Computed values

* ordered InAs0.25P0.25Sb0.5 (space group No. 6): PBE density 5.240 g/cm³, mean distance to the nearest neighbour 2.682 Å, lattice constant a 6.320 Å, lattice constant b 4.496 Å, lattice constant c 9.019 Å, β of the conventional cell 90.03 °
* ordered In0.75Ga0.25P (space group No. 215): PBEsol density 4.651 g/cm³, mean distance to the nearest neighbour 2.444 Å, lattice constant a 5.770 Å, mean distance from In to its 4 nearest neighbours 2.537 Å, mean distance from Ga to its 4 nearest neighbours 2.388 Å
* ordered Zn0.5Cd0.5Rh2O4 (space group No. 216): PBEsol density 7.385 g/cm³, mean distance to the nearest neighbour 2.037 Å, lattice constant a 8.641 Å, mean distance from Zn to its 4 nearest neighbours 2.049 Å, mean distance from Cd to its 4 nearest neighbours 2.141 Å
* Sn3Ge3P5N3 (space group No. 174): PBEsol density 4.672 g/cm³, mean distance to the nearest neighbour 2.148 Å, lattice constant a 9.671 Å, lattice constant c 3.383 Å, mean distance from N to its 3 nearest neighbours 2.014 Å, mean distance from P to its 3 nearest neighbours 2.434 Å
* low-temperature lithium orthoarsenate: PBEsol density 3.158 g/cm³, mean distance to the nearest neighbour 1.803 Å, lattice constant a 6.277 Å, lattice constant b 5.393 Å, lattice constant c 4.963 Å, mean distance from As to its 4 nearest neighbours 1.716 Å; vs experiment: density 3.07 g/cm³ (orthorhombic, 288 K), a = 6.276 Å (powder X-ray diffraction, on the paper's own axes)
* PdPt3GeSi3 (space group Pm): PBE density 11.24 g/cm³, mean distance to the nearest neighbour 2.456 Å, lattice constant a 5.685 Å, lattice constant b 3.624 Å, lattice constant c 6.087 Å, β of the conventional cell 90.16 °
* PbTiO3 (lead(II) titanate) (space group No. 140): PBEsol density 8.351 g/cm³, mean distance to the nearest neighbour 2.105 Å, lattice constant a 5.537 Å, lattice constant c 7.864 Å, mean distance from Pb to its 12 nearest neighbours 2.774 Å; vs experiment: PbTiO3 (P4mm): density 7.9 g/cm³ (single crystal)
* MgCdIn4O8 (space group F-43m): PBEsol density 6.427 g/cm³, mean distance to the nearest neighbour 2.131 Å, lattice constant a 9.079 Å, mean distance from Cd to its 4 nearest neighbours 2.162 Å, mean distance from Mg to its 4 nearest neighbours 2.070 Å